Calculated properties

With DFT-PBEsol, we obtain for SrCoNiP2 [C2] a V/N of 16.1 Å^3/atom.

With PET-OMAD-S (machine-learned potential), we obtain for PtPdCdIn [Pmmm] a V/N of 16.9 Å^3/atom.

With rVV10, we obtain for C4H11NO2Te [Pmn21] (at 1.5 GPa) a V/N of 8.3 Å^3/atom.

Calculations on Ti4NiRh [P4/mmm] (-3% biaxial strain in the (001) plane) with PET-OMAD-S (machine-learned potential) yield a V/N of 14.2 Å^3/atom.

Calculations on Sr2Sc2O5 [P4/mmm] with DFT-PBEsol yield a V/N of 14.3 Å^3/atom.

Calculations on Al2PbZrO6 [R3] (R3 order with 50% unlike pairs) with SevenNet-l3i5 (machine-learned potential) yield a V/N of 11.7 Å^3/atom.

With DFT (r2SCAN), we obtain for Ti3PbO [Pm-3m] a V/N of 15.4 Å^3/atom.

Calculations on Pb2HgSSe2 [Cmc21] with DFT-PBEsol yield a V/N of 27.1 Å^3/atom.

With HSE06+D3, we obtain for 1T-PtS2 (+2% biaxial strain in the (10-10) plane) a V/N of 19.0 Å^3/atom. When unstrained PtS2 (P-3m1) is measured, the volume is 18.26 Å³/atom (diffraction).

Calculations on HfTe [P-6m2] with hybrid DFT (HSE06) yield a V/N of 23.2 Å^3/atom.

Calculations on Cd6HgTe7 [R3m] with DFT-PBEsol yield a V/N of 34.3 Å^3/atom.

With PET-MAD-S 1.6 (machine-learned potential), we obtain for TaCoAg [Cmcm] a V/N of 15.0 Å^3/atom.

Calculations on PbTa2O6 [Pmma] with DFT (r2SCAN) yield a V/N of 14.4 Å^3/atom.

With PET-MAD-S 1.6 (machine-learned potential), we obtain for NiAs-type NbS [P63/mmc] (started as NiAs type) a V/N of 15.7 Å^3/atom. Measurements on NbS (P63/mmc) find a volume of 15.42 Å³/atom (diffraction).

With hybrid DFT (HSE06), we obtain for L12 U3Si a V/N of 18.8 Å^3/atom. When it is measured, the volume is 20.52 Å³/atom (diffraction).

With PET-OMAD-S (machine-learned potential), we obtain for VRh [P4/mmm] (at 9 GPa) a V/N of 12.7 Å^3/atom. When VRh (P4/mmm) at ambient pressure is measured, the volume is 13.58 Å³/atom (diffraction).

Calculations on Ba3C [Cmme] with rev-vdW-DF2 yield a V/N of 41.4 Å^3/atom.

Calculations on Zr3SSe3Te2 [P3m1] (+1.2% biaxial strain in the (0001) plane) with rev-vdW-DF2 yield a V/N of 27.0 Å^3/atom.

With DFT (r2SCAN), we obtain for γ-Li3PO4 (+1% biaxial strain in the (010) plane) a V/N of 9.9 Å^3/atom. Experimentally, unstrained Li3PO4 (Pnma) has a volume of 9.93 Å³/atom (diffraction).

Calculations on CaFeCoSiGe [P4mm] with vdW-DF2 yield a V/N of 16.9 Å^3/atom.

With PET-OMat-S (machine-learned potential), we obtain for rutile GeO2 [P42/mnm] (-0.5% uniaxial strain along [100]) a V/N of 9.7 Å^3/atom. Experimentally, unstrained GeO2 (P42/mnm) has a volume of 9.20 Å³/atom (diffraction).

Calculations on LaPdSi2 [Cmcm] (+2.25% biaxial strain in the (001) plane) with CHGNet 0.3.0 (machine-learned potential) yield a V/N of 20.1 Å^3/atom.

With HSE06+D3, we obtain for C4H4N8O2 [P21/c] (-2.4% uniaxial strain along [001]) a V/N of 10.1 Å^3/atom. In the lab, unstrained C4H4N8O2 (P21/c) shows a volume of 10.03 Å³/atom (153 K, diffraction).

With r²SCAN+D3(BJ), we obtain for W2MoS2Se2Te2 [P3m1] (-3% biaxial strain in the (0001) plane) a V/N of 20.6 Å^3/atom.